Q: What does r2SCAN+rVV10 give for Fe4PtPdNi2 (space group No. 65) (under 2.5 GPa pressure)?
A: The density of states N(E) averaged over approximately E_F ± 0.2 eV is 0.607 states/eV per atom, the spin polarisation near the Fermi level is -54.03 %, the maximum local spin moment is 3.092 Bohr magnetons and the orbital moment of the most magnetic element is 0.051 Bohr magnetons.

Task: estimate the DFT (r2SCAN) result for ZnSbAs (space group No. 156) (biaxially strained by -1.5% in the (0001) plane).
Answer: perpendicular strain ε_⊥ along the (0001) normal 1.413 %

Task: estimate the r2SCAN+SOC result for URhSb (space group No. 216).
Answer: density of states N(E) averaged over approximately E_F ± 0.2 eV 1.700 states/eV per atom, maximum local spin moment 1.959 Bohr magnetons and largest orbital moment magnitude on any atom 1.681 Bohr magnetons

As measured, Co (P63/mmc) has an ordered moment of 1.71 μB (powder, for Co).
Q: What does HISS give for hcp Co (space group No. 194)?
A: The density of states N(E) averaged over approximately E_F ± 0.2 eV is 0.517 states/eV per atom, the spin polarisation near the Fermi level is -59.64 % and the maximum local spin moment is 2.099 Bohr magnetons.

As measured, Ge2N2O (Cmc21) has a volume of 13.68 Å³/atom (diffraction).
Task: estimate the MACE-MPA-0+D3(BJ) (machine-learned potential) result for Ge2N2O (space group No. 36).
Answer: atomic volume 13.8 Å³/atom

Task: estimate the hybrid DFT (HSE06) result for MnH2 (space group No. 60) (fixed MgH2 cell).
Answer: maximum local spin moment 4.548 Bohr magnetons

Task: estimate the rVV10 result for C4H6O2Te2 (space group No. 2).
Answer: direction-averaged hole mass m_h (harmonic mean) 1.360 m0, shear modulus (VRH average) 6.08 GPa, Young's modulus (Voigt–Reuss–Hill average) 15.59 GPa and Poisson's ratio (Voigt–Reuss–Hill average) 0.283

In experiments on Ba3SrTa2O9 (P63/m) at ambient pressure, the volume is 16.35 Å³/atom (diffraction).
Task: estimate the DFT (r2SCAN) result for Ba3SrTa2O9 (space group P63/m) (at 3 GPa).
Answer: atomic volume 16.1 Å³/atom